At the PBE level, Sn3Ge3P8 in R3 shows a min. optical phonon freq. at Γ (imag. as negative) of 38.97 cm^-1.
According to PBE, wakefieldite (CeVO<sub>4</sub>) (+1.6% (100) biaxial strain, out-of-plane dimension fixed) has a mean NN distance of 1.855 Å, a d<sub>min</sub>(Ce–first shell) of 2.413 Å and a longest Ce–X distance (X = first-shell neighbor) of 2.556 Å.
At the PET-OMat-S (machine-learned potential) level, TaAlN in P4/nmm shows an elastic modulus C<sub>11</sub> of 349.2 GPa, an elastic modulus C<sub>12</sub> of 153.9 GPa, an elastic modulus C<sub>13</sub> of 80.91 GPa, an elastic modulus C<sub>33</sub> of 171.4 GPa and an elastic modulus C<sub>44</sub> of -26.53 GPa.
At the SevenNet-0 (machine-learned potential) level, YPt2SnP in P4/nmm shows a ΔE<sub>f</sub> of -0.85 eV atom⁻¹.
According to CHGNet 0.3.0 (machine-learned potential), cubic HgAg<sub>3</sub> in No. 221 has a polycrystalline longitudinal elastic wave velocity v<sub>l</sub> of 2.619 km/s, a shear sound speed (polycrystalline) of 0.933 km/s and a θ<sub>D</sub>^el of 118.1 K.
According to PBEsol+D3(BJ), GeSi2N4 in Cc (-0.8% uniaxial strain along [100]) has a calculated electronic band gap of 3.16 eV.
According to MACE-MPA-0 (machine-learned potential), rhombohedral Sc<sub>2</sub>Y<sub>3</sub>In<sub>3</sub>O<sub>12</sub> in No. 146 has an elastic modulus C<sub>44</sub> of 62.68 GPa, a polycrystalline Poisson's ratio ν (Hill average) of 0.316, a polycrystalline longitudinal elastic wave velocity v<sub>l</sub> of 6.489 km/s, a shear sound speed (polycrystalline) of 3.369 km/s and a θ<sub>D</sub>^el of 471.1 K.
According to PBE+D3(BJ), trigonal HfSSe in No. 156 has a volume per atom of 22.9 A^3/atom.
According to PBEsol+D3(BJ), wurtzite ZnS in P63mc has a volume per atom of 19.1 A^3/atom. Experiment gives it a volume of 19.81 Å³/atom (diffraction).
According to LDA, tetragonal PbSnS<sub>2</sub> in No. 123 has a volume per atom of 23.8 A^3/atom.
At the WC level, hexagonal HfMo<sub>2</sub>N<sub>3</sub> in No. 187 (remark: doubtful: it includes the strain energy of another functional's geometry) shows a total-energy difference E − E(ordered P-3m1) of 15.26 meV atom⁻¹.
According to PBE, orthorhombic ZnAg<sub>3</sub> in No. 65 (in the unit cell of AuAg<sub>3</sub>) has a mean NN distance of 2.908 Å and an average of the 12 shortest interatomic distances from the Zn site of 2.932 Å.
According to PBEsol, CoPd in R-3m (+0.75% biaxial strain in the (10-10) plane) has a net spin moment of 1.12 Bohr magnetons per atom. In the lab, unstrained CoPd (alloy, Fm-3m) shows a saturation moment per atom of 1.165 μB (magnetic induction).
At the PBEsol level, monoclinic ZrGeSi<sub>2</sub>O<sub>8</sub> in No. 12 (8 GPa) shows an electron effective mass of 0.95 mₑ.
According to PBE, trigonal ordered Sn<sub>0.1875</sub>Ge<sub>0.8125</sub> in No. 156 has a lattice parameter a of 4.189 Å, a c of 27.55 Å, a ρ<sub>calc</sub> of 5.156 g/cm3 and a mean NN distance of 2.533 Å.
At the PBEsol level, tetragonal ordered Hf<sub>0.5</sub>Zr<sub>0.5</sub>GeO<sub>4</sub> in No. 119 (-1.5% biaxial strain parallel to (001)) shows a strain perpendicular to the (001) plane of 1.016 %.
At the MACE-MPA-0 (machine-learned potential) level, LiC in Immm (+2% biaxial strain in the (001) plane, other dimensions held) shows an E<sub>strain</sub> of 4.970 meV atom⁻¹ and a direction-averaged in-plane stress σ<sub>ip</sub> (positive for tension) of 3.147 GPa.
According to PET-OMAD-S (machine-learned potential), trigonal Al<sub>3</sub>InGa<sub>2</sub>N<sub>6</sub> in No. 156 has a volume per atom of 11.6 A^3/atom.
At the LDA level, B2 RuAl in Pm-3m (+1% biaxial strain in the (111) plane) (remark: without LO-TO splitting) shows a maximum zone-center phonon frequency (no LO-TO splitting) of 334 cm^-1.
At the PET-MAD-S 1.6+D3(BJ) (machine-learned potential) level, rock-salt ZnO in Fm-3m (-1% biaxial strain in the (001) plane) (remark: without LO-TO splitting) shows a maximum zone-center phonon frequency (no LO-TO splitting) of 303 cm^-1. When unstrained ZnO (P63mc) is measured, the highest zone-centre phonon is 551.7 cm⁻¹ (single crystal, 10 K, inelastic neutron scattering).
At the r2SCAN level, trigonal TaRuN<sub>2</sub> in No. 156 (10 GPa) shows a lattice parameter a of 2.924 Å, a c of 11.12 Å, a ρ<sub>calc</sub> of 12.51 g/cm3, a mean NN distance of 2.099 Å and an average of the 6 shortest interatomic distances from the Ta site of 2.154 Å.
According to HSE06@PBE, tetragonal ZnPbO<sub>2</sub> in No. 99 (+1.6% strain applied along the [110] axis) has a calculated minimum direct band gap of 3.028 eV.
According to r2SCAN, hcp Y (+1.5% strain applied along the [11-20] axis) has a lattice parameter a of 3.686 Å, a c of 5.688 Å, a ρ<sub>calc</sub> of 4.370 g/cm3, a mean NN distance of 3.556 Å, a d<sub>min</sub>(Y–first shell) of 3.556 Å and a longest Y–X distance (X = first-shell neighbor) of 3.740 Å. Experiment gives unstrained Y (hcp, P63/mmc) a = 3.65, c = 5.73 Å (298 K) and a density of 4.469 g/cm³ (300 K).
According to PBEsol, cubic Cu<sub>5</sub>Co<sub>3</sub> in No. 229 has a net spin moment of 0.47 Bohr magnetons per atom.
At the PET-OMat-S (machine-learned potential) level, Mn2PtPd5 in P4/mmm (-0.8% biaxial strain in the (110) plane) shows a volume per atom of 14.9 A^3/atom.
According to HSE06@PBE, Mo4SSe7 in P3m1 (-2% biaxial strain in the (0001) plane) has a calculated minimum direct band gap of 1.616 eV.
According to CHGNet 0.3.0 (machine-learned potential), A15 Nb<sub>3</sub>Sb (-2.4% biaxial strain parallel to (001)) (remark: without LO-TO splitting) has a maximum zone-center phonon frequency (no LO-TO splitting) of 206 cm^-1. Experimentally, unstrained Nb3Sb (Pm-3n) has a highest zone-centre phonon of 257 cm⁻¹ (single crystal, 283 K, Raman scattering).
At the LDA level, GaP in R-3m (+1.5% biaxial strain in the (0001) plane) shows a volume per atom of 20.6 A^3/atom. When unstrained GaP (F-43m) is measured, the volume is 20.24 Å³/atom (diffraction).
According to MACE-MPA-0 (machine-learned potential), monoclinic TiC<sub>3</sub>O<sub>8</sub> in No. 5 has a B<sub>0</sub> of 63 GPa.
At the PBEsol level, monoclinic ordered Zr<sub>0.5</sub>Ti<sub>0.5</sub>N in No. 10 (+2.4% strain applied along the [001] axis) shows a lattice parameter a of 5.348 Å, a cell parameter along the b axis of 3.081 Å, a c of 10.55 Å, a ρ<sub>calc</sub> of 6.484 g/cm3, a mean NN distance of 2.171 Å and a d<sub>min</sub>(Ti–first shell) of 2.118 Å.
At the PET-MAD-S 1.6 (machine-learned potential) level, rhombohedral Hg<sub>2</sub>AsI in No. 160 shows a ΔE<sub>f</sub> of -0.16 eV atom⁻¹.
According to PET-OMat-S (machine-learned potential), hexagonal TaNb<sub>2</sub>P<sub>3</sub> in No. 187 has a volume per atom of 16.1 A^3/atom.